With r2SCAN meta-GGA, we obtain for monoclinic CaSnSiO₅ (C2/c, no. 15) a static dielectric constant of 18. Measurements on it find a static permittivity of 11.4 (polycrystal, microwave dielectric measurement).